Calculated properties

PET-OMAD-S (machine-learned potential) predicts that MgCdPt3Si (space group R3m) has an elastic stiffness c44 of 47.36 GPa, a Poisson's ratio ν_H in the Hill approximation of 0.323, a longitudinal wave velocity of the polycrystalline aggregate of 4.435 km/s, a polycrystalline shear wave velocity of 2.266 km/s and a Debye temperature from elastic wave velocities of 299.4 K.
SevenNet-0 (machine-learned potential) predicts that BaMgAl3 (space group I-4m2) has an elastic stiffness c44 of 15.44 GPa, a Poisson's ratio ν_H in the Hill approximation of 0.351, a longitudinal wave velocity of the polycrystalline aggregate of 4.034 km/s, a polycrystalline shear wave velocity of 1.931 km/s and a Debye temperature from elastic wave velocities of 219.5 K.
PET-OMat-S (machine-learned potential) predicts that KCrOsO6 (space group P312) has an elastic stiffness c44 of 12.31 GPa, a Poisson's ratio ν_H in the Hill approximation of 0.300, a longitudinal wave velocity of the polycrystalline aggregate of 4.268 km/s, a polycrystalline shear wave velocity of 2.280 km/s and a Debye temperature from elastic wave velocities of 303.2 K.
PET-OMAD-S+D3(BJ) (machine-learned potential) predicts that Sr3Ca3As4N2 (space group P-62m) has an elastic stiffness c44 of 11.03 GPa, a Poisson's ratio ν_H in the Hill approximation of 0.335, a longitudinal wave velocity of the polycrystalline aggregate of 4.319 km/s, a polycrystalline shear wave velocity of 2.150 km/s and a Debye temperature from elastic wave velocities of 254.3 K.
SevenNet-l3i5+D3(BJ) (machine-learned potential) gives Ga3AlSe2S2 (space group P3m1) an elastic stiffness c44 of 6.81 GPa and a Poisson's ratio ν_H in the Hill approximation of 0.300.
EAM (force field) gives CoAu6 (space group R-3m) an elastic stiffness c44 of 26.78 GPa and a Poisson's ratio ν_H in the Hill approximation of 0.412.
PET-OMat-S (machine-learned potential) predicts that Pt5CuP (space group P4/mmm) (on the lattice of Pt5AgP) has an elastic stiffness c44 of 40.55 GPa, a Poisson's ratio ν_H in the Hill approximation of 0.368, a longitudinal wave velocity of the polycrystalline aggregate of 3.792 km/s, a polycrystalline shear wave velocity of 1.735 km/s and a Debye temperature from elastic wave velocities of 231.8 K.
EAM (force field) gives CoNi8 (space group I4/mmm) an elastic stiffness c44 of 122.0 GPa, a Poisson's ratio ν_H in the Hill approximation of 0.299, a longitudinal wave velocity of the polycrystalline aggregate of 5.708 km/s, a polycrystalline shear wave velocity of 3.054 km/s and a Debye temperature from elastic wave velocities of 457.7 K.
MACE-MPA-0 (machine-learned potential) gives InGa6Sb5As2 (space group R3m) an elastic stiffness c44 of 21.52 GPa, a Poisson's ratio ν_H in the Hill approximation of 0.285, a Vickers hardness (empirical model) of 3.729 GPa, a longitudinal wave velocity of the polycrystalline aggregate of 3.940 km/s, a polycrystalline shear wave velocity of 2.160 km/s and a Debye temperature from elastic wave velocities of 233.5 K.
LDA predicts that Li3Sn (space group Fm-3m) has an elastic stiffness c44 of 41.00 GPa, a Poisson's ratio ν_H in the Hill approximation of 0.226, a longitudinal wave velocity of the polycrystalline aggregate of 4.273 km/s, a polycrystalline shear wave velocity of 2.544 km/s and a Debye temperature from elastic wave velocities of 329.6 K.
SevenNet-l3i5 (machine-learned potential) gives MnCo2PdNi4 (space group P-4m2) an elastic stiffness c44 of 111.9 GPa, a Poisson's ratio ν_H in the Hill approximation of 0.321, a longitudinal wave velocity of the polycrystalline aggregate of 5.695 km/s, a polycrystalline shear wave velocity of 2.923 km/s and a Debye temperature from elastic wave velocities of 431.1 K.
MACE-MPA-0 (machine-learned potential) predicts that W5Mn3 (space group I4/mmm) (on the lattice of Fe5Mn3) has an elastic stiffness c44 of 208.5 GPa, a Poisson's ratio ν_H in the Hill approximation of 0.390, a longitudinal wave velocity of the polycrystalline aggregate of 6.684 km/s, a polycrystalline shear wave velocity of 2.839 km/s and a Debye temperature from elastic wave velocities of 427.4 K.
PET-OMAD-S (machine-learned potential) predicts that Sc3Ga2Al2N7 (space group R3m) has an elastic stiffness c44 of 129.6 GPa, a Poisson's ratio ν_H in the Hill approximation of 0.229, a longitudinal wave velocity of the polycrystalline aggregate of 8.948 km/s, a polycrystalline shear wave velocity of 5.304 km/s and a Debye temperature from elastic wave velocities of 816.1 K.
PET-OMat-S (machine-learned potential) gives MgNi5Sn (space group P4/mmm) an elastic stiffness c44 of 66.39 GPa and a Poisson's ratio ν_H in the Hill approximation of 0.350.
LDA gives Mn4SiC2As (space group P-6m2) (remark: not the ground state; doubtful) an elastic stiffness c44 of 70.28 GPa, a MCA energy (positive for easy-axis anisotropy) of 0.005 meV atom⁻¹, a MAE per unit volume (positive for easy-axis anisotropy) of 0.080 MJ/m³, an orbital part of the moment on the most strongly magnetic element of -0.001 Bohr magnetons, a Poisson's ratio ν_H in the Hill approximation of 0.342 and a longitudinal wave velocity of the polycrystalline aggregate of 6.506 km/s.
PET-OMat-S (machine-learned potential) gives TaAu2Cu (space group P4/mmm) an elastic stiffness c44 of 78.76 GPa, a Poisson's ratio ν_H in the Hill approximation of 0.364, a longitudinal wave velocity of the polycrystalline aggregate of 3.638 km/s, a polycrystalline shear wave velocity of 1.683 km/s and a Debye temperature from elastic wave velocities of 222.7 K.
MACE-MPA-0 (machine-learned potential) gives MnCoPd2Cu8 (space group I4mm) an elastic stiffness c44 of 88.26 GPa, a Poisson's ratio ν_H in the Hill approximation of 0.327, a longitudinal wave velocity of the polycrystalline aggregate of 4.750 km/s, a polycrystalline shear wave velocity of 2.410 km/s and a Debye temperature from elastic wave velocities of 344.3 K.
PET-OMAD-S (machine-learned potential) gives RbCdBiBr6 (space group P312) (on the lattice of CsCdBiBr6) an elastic stiffness c44 of 2.84 GPa, a Poisson's ratio ν_H in the Hill approximation of 0.314, a longitudinal wave velocity of the polycrystalline aggregate of 1.870 km/s, a polycrystalline shear wave velocity of 0.974 km/s and a Debye temperature from elastic wave velocities of 94.50 K.
SevenNet-0 (machine-learned potential) gives PbInAsSe (space group R3m) (remark: doubtful: the cell is unstable against strain in DFT) an elastic stiffness c44 of 5.16 GPa, a Poisson's ratio ν_H in the Hill approximation of 0.390, a longitudinal wave velocity of the polycrystalline aggregate of 2.639 km/s, a polycrystalline shear wave velocity of 1.121 km/s and a Debye temperature from elastic wave velocities of 116.2 K.
MACE-MPA-0 (machine-learned potential) predicts that Hf4CO2N (space group P4/mmm) has an elastic stiffness c44 of 60.65 GPa, a Poisson's ratio ν_H in the Hill approximation of 0.333, a longitudinal wave velocity of the polycrystalline aggregate of 5.330 km/s, a polycrystalline shear wave velocity of 2.665 km/s and a Debye temperature from elastic wave velocities of 390.2 K.
MACE-MPA-0 (machine-learned potential) predicts that Sr4In5La (space group P4/mmm) has an elastic stiffness c44 of 26.12 GPa, a Poisson's ratio ν_H in the Hill approximation of 0.237, a longitudinal wave velocity of the polycrystalline aggregate of 3.143 km/s, a polycrystalline shear wave velocity of 1.845 km/s and a Debye temperature from elastic wave velocities of 189.0 K.
PBEsol predicts that Hf2Co3NiSi4 (space group P-4m2) has an elastic stiffness c44 of 114.6 GPa, a Poisson's ratio ν_H in the Hill approximation of 0.275, a longitudinal wave velocity of the polycrystalline aggregate of 6.116 km/s, a polycrystalline shear wave velocity of 3.405 km/s and a Debye temperature from elastic wave velocities of 479.5 K.
r2SCAN predicts that HfMnRhGe (space group F-43m) has an elastic stiffness c44 of 91.23 GPa, a Poisson's ratio ν_H in the Hill approximation of 0.300, a longitudinal wave velocity of the polycrystalline aggregate of 5.322 km/s, a polycrystalline shear wave velocity of 2.845 km/s and a Debye temperature from elastic wave velocities of 388.8 K.
PBEsol predicts that Gd2O3 (space group P63/mmc) has an elastic stiffness c44 of 56.19 GPa, a largest single-site spin moment (m_max) of 6.872 Bohr magnetons, a Poisson's ratio ν_H in the Hill approximation of 0.327, a longitudinal wave velocity of the polycrystalline aggregate of 5.184 km/s, a polycrystalline shear wave velocity of 2.628 km/s and a Debye temperature from elastic wave velocities of 350.6 K. Experiment gives Gd2O3 (C2/m) a Debye temperature of 362 K (polycrystal, from elastic constants, sonic resonance). Experiment gives Gd2O3 (cubic, Ia-3) a Poisson's ratio of 0.276 (293 K).